DFT results

formula, space group, case, functional, remark, result, experimental value
Ag2CdPbO4, I-42m, -, HSE06 hybrid DFT, -, ΔHf -0.46 eV per atom, -
marcasite-type ruthenium dinitride, -, pressurized to 6 GPa, DFT (PBEsol), -, volume per atom 8.6 Å³ per atom, -
V2Pd, Fmmm, -, vdW-DF2, doubtful: it includes the strain energy of another functional's geometry, ΔHf -0.03 eV per atom, -
B2AsN, P-4m2, -, PET-OMat-S (machine-learned potential), -, volume per atom 9.7 Å³ per atom, -
TiAuZn2, F-43m, -, PBEsol+DMFT, -, largest persistent d-electron local moment in the paramagnet 0.242 μ_B; maximum short-time (τ = 0) d-shell moment 1.751 μ_B; m*/m_band 1.210, -
Li2MgZnN2, R3m, sheared by +4.5% between the [11-20] and [1-100] axes, r2SCAN+D4, -, lowest optical phonon frequency at Γ (imaginary shown as negative) 199.1 cm-1; average high-frequency dielectric constant 5.288; mean long-wavelength refractive index 2.300, -
CdYAsSe, R3m, -, vdW-DF-cx, -, C13 41.02 GPa; C33 73.49 GPa; C44 3.91 GPa; VRH Poisson's ratio 0.432; longitudinal sound velocity vl (polycrystalline) 3.448 km s⁻¹; isotropic aggregate VS 1.194 km s⁻¹, -
Ca3SnPb2Te6, C2/m, -, PET-OMat-S (machine-learned potential), -, Hill-averaged shear modulus GH 21.66 GPa; Young's modulus E in the Hill approximation 55.06 GPa; frequency of the highest optical mode at Γ in the computed cell 150.4 cm-1; ΔE_mix vs. P4/mmm CaSnTe2 and P4/mmm CaPbTe2 -0.617 meV atom⁻¹; VRH Poisson's ratio 0.271; longitudinal sound velocity vl (polycrystalline) 3.443 km s⁻¹, -
Hf2V2C3N, Pmmm, constrained to the Hf2Ta2C3N lattice, PBEsol+DMFT, -, largest persistent d-electron local moment in the paramagnet 0.288 μ_B; maximum short-time (τ = 0) d-shell moment 1.815 μ_B; m*/m_band 1.312, -
Sn2PbSi5, Cm, -, HSE06 hybrid DFT, -, theoretical band gap 0.40 eV, -
W2CSi, Pmm2, -, WC, -, ΔHf 0.06 eV per atom, -
Ir2CoNi, C2/m, "+1.5% uniaxial strain along [100], other dimensions held", DFT (PBEsol), without LO-TO splitting, top zone-centre optical mode 251 cm-1, -
CsCP, R3m, -, HSE06 hybrid DFT, -, conduction-band effective mass 1.28 mₑ, -
Rb2GaScO4, P2/m, -, MACE-MPA-0 (machine-learned potential), -, Hill-averaged shear modulus GH 49.99 GPa; Young's modulus E in the Hill approximation 127.4 GPa; VRH Poisson's ratio 0.274; longitudinal sound velocity vl (polycrystalline) 5.660 km s⁻¹; isotropic aggregate VS 3.159 km s⁻¹; elastic-constant Debye temperature TD 429.6 K, -
InGa5As6, Pmm2, constrained to the InGa5P6 lattice, HSE06 hybrid DFT, -, theoretical Eg (direct) 1.759 eV, -
TiCd2, P6/mmm, -, HSE06 hybrid DFT, -, volume per atom 19.9 Å³ per atom, -
Cs2H4AsP, Imm2, -, DFT-LDA, -, conduction-band effective mass 0.49 mₑ, -
Hf2SnS4TeSe, Cm, +2.25% shear strain between [100] and [010], r2SCAN+D3(BJ), -, density of states N(E) averaged over approximately EF ± 0.2 eV 0.225 states/eV per atom; shear stress τ 0.245 GPa, -
Sr5CaGa4As8, C2, -, HSE06 hybrid DFT, -, mean Ca–neighbor distance (4 nearest neighbors) 3.011 Å; mean Sr–neighbor distance (4 nearest neighbors) 3.145 Å, -
Ca2Rh3P, R-3m, -, DFT (PBEsol), -, bulk elastic modulus 138 GPa, -
KNaAu2S2, Amm2, -, QSGW, -, theoretical Eg (direct) 4.044 eV, -
LaBiRuAlO6, R3, -, MACE-MPA-0 (machine-learned potential), -, lowest optical phonon frequency at Γ (imaginary shown as negative) 84.13 cm-1, -
Pb2Si3, C2/m, constrained to the Sn2Si3 lattice, HSE06 hybrid DFT, -, density of states N(E) averaged over approximately EF ± 0.2 eV 0.041 states/eV per atom, -
lanthanum oxybromide, P4/nmm, pressurized to 1.5 GPa, optB88-vdW, -, lowest optical phonon frequency at Γ (imaginary shown as negative) 98.91 cm-1, -
K2ThCu2S4, C2/m, pressurized to 1.5 GPa, r2SCAN meta-GGA, -, lowest optical phonon frequency at Γ (imaginary shown as negative) 76.95 cm-1, -
Al4SbAs3, Pm-3m, -, DFT-LDA, doubtful: the cell and its end members may not have kept one structure, ΔE_mix vs. Fm-3m AlAs and Fm-3m AlSb 54.66 meV atom⁻¹, -
Rb2NaInCl4, P2/m, constrained to the Rb2NaInBr4 lattice, DFT (PBEsol), -, lowest optical phonon frequency at Γ (imaginary shown as negative) -44.04 cm-1; average high-frequency dielectric constant 2.784; mean long-wavelength refractive index 1.669, -
Ta3N5, Cmcm, -, AM05, -, theoretical band gap 1.15 eV, -
Mg9InGa2, P4/mmm, -, DFT (PBEsol), -, volume per atom 20.7 Å³ per atom, -
Sr2IrPtC2, Pmmm, -, r2SCAN+SOC, -, density of states N(E) averaged over approximately EF ± 0.4 eV 0.381 states/eV per atom, -
MgZnO2, Pmn2_1, biaxially strained by +1.6% in the (001) plane, DFT-LDA, -, theoretical Eg (direct) 1.828 eV, "MgZnO2 (alloy, P63mc): band gap 4.5 eV (film)"
Ba2ZrSnO6, Fm-3m, at 2 GPa, DD-RSH-CAM, -, theoretical band gap 7.25 eV, "BaZr0.5Sn0.5O3 (alloy, Pm-3m) at ambient pressure: band gap 4.2 eV (UV-vis diffuse reflectance at room temperature)"